First-principles data

Al2BAs3 [Imm2] was studied in HSE06, where its volume equals 19.5 Å^3/atom.
Ru2CuNi2Co2 [Pm] was studied in r2SCAN (remark: doubtful), where its volume equals 11.9 Å^3/atom.
Within PET-OMat-S (machine-learned potential), CoGe2 [Fm-3m] is found to have a volume of 15.1 Å^3/atom.
Al2CuNi3 [P4/mmm] was studied in r2SCAN, where its volume equals 11.4 Å^3/atom.
GeSe2 [P41212] was studied in HSE06, where its volume equals 28.3 Å^3/atom.
Within PBEsol, AlCo2Ti3 [P4/mmm] is found to have a volume of 13.8 Å^3/atom.
Na5RbAs2 [P3m1] was studied in PBEsol, where its volume equals 28.3 Å^3/atom.
Ag4In4Te7Se [P1] was studied in r2SCAN, where its volume equals 33.5 Å^3/atom.
Al2BaO4 [P6322] was studied in r2SCAN, where its volume equals 14.9 Å^3/atom. When Al2BaO4 (P6322) is measured, the volume is 14.82 Å³/atom (diffraction).
Within HSE06, Sc3Lu5C6 [P1] is found to have a volume of 15.0 Å^3/atom.
W2Nb5Ta [I4/mmm] was studied in PET-MAD-S 1.6 (machine-learned potential), where its volume equals 17.6 Å^3/atom.
Within WC, ZnCa2NSb [P21/m] is found to have a volume of 21.4 Å^3/atom.
Within r2SCAN, CuCr3TiTe8 [R3m] is found to have a volume of 26.5 Å^3/atom.
Within r2SCAN, Zr8ZnCd3O2 [P1] is found to have a volume of 19.0 Å^3/atom.
Within PET-OMat-S (machine-learned potential), Al2AgSrSi [Imm2] is found to have a volume of 21.0 Å^3/atom.
GaAlAuRh2MnTi2 [I212121] was studied in PBEsol, where its volume equals 14.0 Å^3/atom.
Within PET-OMat-S (machine-learned potential), Bi2CaBaLi2 [C2/m] is found to have a volume of 29.9 Å^3/atom.
Within r²SCAN+rVV10, Ni2AuIn2 [P4/mbm] is found to have a volume of 15.7 Å^3/atom.
cubic SrRuO3 [Pm-3m] was studied in WC (remark: doubtful), where its volume equals 12.1 Å^3/atom. As measured, SrRuO3 (Pnma) has a volume of 12.08 Å³/atom (diffraction).
Within SevenNet-l3i5+D3(BJ) (machine-learned potential), Ga4K3RbH4 [Pm] is found to have a volume of 21.7 Å^3/atom.
InAgMg2Se4 [Cm] was studied in PBEsol, where its volume equals 26.6 Å^3/atom.
MgZn3STe3 [Amm2] was studied in PET-MAD-S 1.6 (machine-learned potential), where its volume equals 27.3 Å^3/atom.
Within PET-OMat-S (machine-learned potential), Ni3MnFe [Imm2] is found to have a volume of 11.5 Å^3/atom.
beta-U2N3 was studied in rVV10, where its volume equals 14.1 Å^3/atom. As measured, it has a volume of 13.82 Å³/atom (diffraction).